First-principles data

formula	space group	theory	ΔHf [eV/atom]	lab value
double perovskite Ba2MgWO6	-	r²SCANh	-3.00	-
Ba2B10O17	P-1, #2	SCAN	-2.80	-
Y3Sc2Al3O12	Ia-3d	B3LYP	-3.79	-
ottemannite Sn2S3	Pnma, #62	BEEF-vdW	-0.44	formation enthalpy -263.59 kJ/mol (298 K)
kosmochlor (NaCrSi2O6)	-	revTPSS	-2.52	-
inverse spinel NiFe2O4	Imma, #74	hybrid DFT (HSE06)	-1.72	NiFe2O4 (trevorite, Fd-3m): formation enthalpy -258.1 kcal/mol, or -1.599 eV/atom
monoclinic MoO2	-	r²SCAN+U	-2.05	formation enthalpy -586 kJ/mol (monoclinic, 298 K)
A15 Cr3Ga	Pm-3n, #223	vdW-DF-cx	-0.06	formation enthalpy -47.2 kJ/mol (powder, 298 K, direct synthesis calorimetry)
cubic Laves phase ScNi2	-	BLYP	-0.56	formation enthalpy -129 kJ/mol (give or take 0.024, by direct synthesis calorimetry)
In4Se3	Pnnm, #58	optB88-vdW	-0.46	-
gadolinium orthoferrite (GdFeO3)	-	r²SCAN+D3	-2.79	formation enthalpy -1370 kJ/mol, or -2.83 eV/atom (compiled experimental thermochemistry)
demicheleite-(Br) (BiSBr)	Pnma, #62	r²SCAN+rVV10, corrected for spin-orbit coupling	-0.55	formation enthalpy -168.2 kJ/mol, or -0.5811 eV/atom (powder, 298 K, decomposition pressure measurements)
FeOCl	Pmmn, #59	DFT (PBEsol)	-1.05	formation enthalpy -97.65 kcal/mol (298 K)
tetragonal CsAuBr3 perovskite	I4/mmm, #139	DFT (r2SCAN)	-1.04	-
α-MnAs	P63/mmc	DFT (r2SCAN)	-0.45	formation enthalpy -57.7 kJ/mol (NiAs type, 298 K)
AgGaTe2	I-42d	SCAN	-0.27	formation enthalpy -140.2 kJ/mol